{"formula": "FeCuO3(0001) surface", "sg": "No. 148", "case": "4.5 Å thick film", "xc": "HSE06 hybrid DFT", "remark": "not the ground state", "maximum spin magnetic moment on a single atom [μ_B]": 2.774}
{"formula": "SrLa2Ni9", "sg": "R-3m", "case": "neutral Ni vacancy (site 2 of 3), 36-atom cell", "xc": "BEEF-vdW", "maximum spin magnetic moment on a single atom [μ_B]": 0.007}
{"formula": "LiH3O2", "sg": "No. 12", "case": "neutral H monovacancy (V(H)) (site 1 of 2), supercell of 48 atoms", "xc": "rVV10", "remark": "doubtful: two programs disagree under rVV10", "maximum spin magnetic moment on a single atom [μ_B]": 0.268}
{"formula": "CaV2O5", "sg": "P21/m", "xc": "r2SCAN+D3(BJ)-ATM", "maximum spin magnetic moment on a single atom [μ_B]": 0.759}
{"formula": "Mg2Cd3S4Te", "sg": "No. 119", "case": "Ga-for-Cd substitution (Ga(Cd)) (next to 4 S), 1 out of 15", "xc": "DD-r2SCANH", "maximum spin magnetic moment on a single atom [μ_B]": 0.061}
{"formula": "ZrMoO4", "sg": "No. 141", "xc": "HISS", "maximum spin magnetic moment on a single atom [μ_B]": 1.477}
{"formula": "manganese(II) fluorosulfate", "sg": "No. 147", "xc": "DFT-LDA", "maximum spin magnetic moment on a single atom [μ_B]": 4.803}
{"formula": "Ni5O8", "sg": "C2/m", "case": "(100) surface, 9.0 Å film", "xc": "vdW-DF2", "remark": "not the ground state", "maximum spin magnetic moment on a single atom [μ_B]": 1.398}
{"formula": "BaSrMnO4", "sg": "No. 107", "xc": "SCAN+rVV10", "maximum spin magnetic moment on a single atom [μ_B]": 2.645}
{"formula": "Cu4CoSi2S7", "sg": "No. 5", "xc": "DFT-LDA", "remark": "not the ground state", "maximum spin magnetic moment on a single atom [μ_B]": 1.942}
{"formula": "NiBi2F8", "sg": "No. 12", "case": "2D form, 1 ML", "xc": "LDA+U", "remark": "not the ground state", "maximum spin magnetic moment on a single atom [μ_B]": 1.794}
{"formula": "InCdTiCl6(11-20) surface", "sg": "No. 149", "case": "9.9 Å thick film", "xc": "HSE06 hybrid DFT", "maximum spin magnetic moment on a single atom [μ_B]": 0.870}
{"formula": "ferberite (ferrous tungstate)", "case": "(001) surface, 4.9 Å thick film", "xc": "BEEF-vdW", "maximum spin magnetic moment on a single atom [μ_B]": 3.505}
{"formula": "disilver dimolybdate", "sg": "No. 2", "case": "Hg-for-Ag substitution (Hg(Ag)) (5-fold site), 1 out of 8", "xc": "r2SCAN meta-GGA", "maximum spin magnetic moment on a single atom [μ_B]": 0.133}
{"formula": "cobaltous oxide", "sg": "No. 186", "xc": "HSE06 hybrid DFT", "remark": "not the ground state", "maximum spin magnetic moment on a single atom [μ_B]": 2.487, "experiment": "CoO (Fm-3m): ordered moment = 3.864 μB (for Co, 100 K, neutron powder diffraction)"}
{"formula": "NaLa2FeO6", "sg": "R-3", "xc": "GAM", "maximum spin magnetic moment on a single atom [μ_B]": 2.620}
{"formula": "In4Ga2AlP7", "sg": "No. 160", "case": "neutral In monovacancy (V(In)) (site 4 of 4), supercell of 42 atoms", "xc": "DFT-LDA", "maximum spin magnetic moment on a single atom [μ_B]": 0.211}
{"formula": "1T-VSe2", "sg": "P-3m1", "case": "Cd substituting for V, 1 in 9", "xc": "HSE06+D3(BJ)", "maximum spin magnetic moment on a single atom [μ_B]": 2.006}
{"formula": "InCrO2(11-20) surface", "sg": "No. 166", "case": "9.0 Å thick film", "xc": "r2SCAN meta-GGA", "maximum spin magnetic moment on a single atom [μ_B]": 2.578}
{"formula": "Np2Ni2In(100) surface", "sg": "No. 127", "case": "10.5 Å thick film", "xc": "DFT (PBEsol)", "remark": "not the ground state; doubtful: the result may have an error that comes from the set-up or the analysis", "maximum spin magnetic moment on a single atom [μ_B]": 3.509}
{"formula": "FePt4Zn", "sg": "P4/mmm", "case": "(110) surface, 7.7 Å film", "xc": "HSE06 hybrid DFT", "remark": "doubtful: the cells may be in different spin or electronic states, so their differences needn't come from the stated change", "maximum spin magnetic moment on a single atom [μ_B]": 3.743}
{"formula": "Pd2Ni", "sg": "Immm", "case": "(001) surface, 12.2 Å film", "xc": "HSE06 hybrid DFT", "remark": "doubtful: the cells may be in different spin or electronic states, so their differences needn't come from the stated change", "maximum spin magnetic moment on a single atom [μ_B]": 1.522}
{"formula": "HCrO2", "sg": "Cc", "xc": "vdW-DF-C09", "maximum spin magnetic moment on a single atom [μ_B]": 2.680}
{"formula": "Hf2VSnSe8", "sg": "No. 10", "case": "2D form, 2-layer", "xc": "r2SCAN+D3(BJ)", "remark": "not the ground state; doubtful", "maximum spin magnetic moment on a single atom [μ_B]": 1.203}
{"formula": "Rb2LiCrBr6(10-10) surface", "sg": "No. 164", "case": "6.3 Å thick film", "xc": "HSE06 hybrid DFT", "maximum spin magnetic moment on a single atom [μ_B]": 3.033}
{"formula": "K2VBr6", "case": "(111) film, about 12 Å thick (on the ordered crystal's own axes), with Rb for the outermost K", "xc": "HSE12s", "maximum spin magnetic moment on a single atom [μ_B]": 1.103}
{"formula": "RbVP2S7", "sg": "No. 5", "xc": "DFT (PBEsol)", "maximum spin magnetic moment on a single atom [μ_B]": 1.663}
{"formula": "ordered MoS1.5Te0.5", "sg": "No. 25", "case": "Fe-for-Mo substitution (Fe(Mo)) (site 4 of 4), 1 out of 8", "xc": "rVV10", "maximum spin magnetic moment on a single atom [μ_B]": 1.865}
{"formula": "CmCl3", "sg": "No. 176", "xc": "HSE12", "maximum spin magnetic moment on a single atom [μ_B]": 6.795}
{"formula": "KNaLaNbO5", "sg": "No. 129", "case": "Ru-for-Nb substitution (Ru(Nb)), 1 out of 4", "xc": "r2SCAN meta-GGA", "remark": "doubtful: differences from other cells or methods may come from unequal k-meshes, smearings or other settings", "maximum spin magnetic moment on a single atom [μ_B]": 1.583}
{"formula": "In4Al19GeAs4Sb20", "sg": "No. 156", "xc": "DFT (PBEsol)", "remark": "doubtful: the moment doesn't fit the electron count, so bands are partly filled on this k-mesh", "maximum spin magnetic moment on a single atom [μ_B]": 0.083}
{"formula": "MnPdP(100) surface", "sg": "No. 129", "case": "3.6 Å thick film", "xc": "PBEsol+SOC", "maximum spin magnetic moment on a single atom [μ_B]": 3.521, "largest magnitude of the atomic orbital moment μ_L [μ_B]": 0.008}